First-principles data

tetragonal Al5As3P2 in I-4m2, no. 119, -1% (110) biaxial strain
functional: PBEsol
lowest optical phonon at the zone centre (negative if imaginary): 74.13 cm⁻¹
mean electronic relative permittivity: 8.982
long-wavelength refractive index (mean over directions): 2.997

tetragonal CaCuLa2 in P4mm, no. 99
functional: HSE06
remark: doubtful: it includes the strain energy of another functional's geometry
formation energy: 0.0 eV/atom

rhombohedral Al4As2PSb in R3m, no. 160
functional: PBEsol
lowest optical phonon at the zone centre (negative if imaginary): 46.67 cm⁻¹

NbAs in I41md
functional: r2SCAN
lattice constant a: 3.455 Å
lattice constant c: 11.78 Å
density: 7.931 g/cm³
mean distance to the nearest neighbour: 2.624 Å
mean distance from Nb to its 6 nearest neighbours: 2.627 Å
measured: a = 3.452, c = 11.673 Å (tetragonal NbAs-type, 300 K, powder XRD), density = 7.93 g/cm³ (tetragonal)

hexagonal CrGe2 in P6_222, no. 180
functional: r²SCAN+rVV10
remark: doubtful: it includes the strain energy of another functional's geometry
formation energy: 0.2 eV/atom

orthorhombic AgBaS2TeY in Cmcm, no. 63
functional: PBEsol
calculated band gap: 0.7 eV

trigonal BaIrO6Si in P312, no. 149, +1% strain applied along the [11-20] axis
functional: vdW-DF-C09
net magnetic moment: 0.1 μB/atom

tetragonal AlNaSe4Si in I-4, no. 82
functional: HSE06
calculated band gap: 3.8 eV

Cd4ZnSe5 in I-4m2
functional: LC-ωPBE
remark: without LO-TO splitting
highest zone-center phonon frequency: 230 cm-1

cubic Br6Rb2Zr in Fm-3m, no. 225
functional: PBEsol
volume: 33 Å³/atom

rhombohedral Cl6SrTh in R-3, no. 148
functional: r2SCAN
lowest optical phonon at the zone centre (negative if imaginary): 52.01 cm⁻¹

rhombohedral Te in R-3, no. 148, at a pressure of 0.5 GPa
functional: LDA
lowest optical phonon at the zone centre (negative if imaginary): 66.45 cm⁻¹

monoclinic S6SnTiZr in Cm, no. 8, +0.8% (001) biaxial strain
functional: r²SCAN+D3(BJ)
remark: without LO-TO splitting
highest zone-center phonon frequency: 362 cm-1

hexagonal HgSe2Sn in P6_3mc, no. 186
functional: LDA
bulk modulus: 35 GPa

tetragonal Cd2GeSiSr2 in P4mm, no. 99, lattice fixed to that of Sr2Mg2SiGe
functional: r2SCAN
density of states within about 0.2 eV of the Fermi level: 0.183 states/eV per atom
Drude plasma energy (along c): 0.446 eV

cubic Ce3CrN in Pm-3m, no. 221
functional: PBEsol
formation energy: -0.2 eV/atom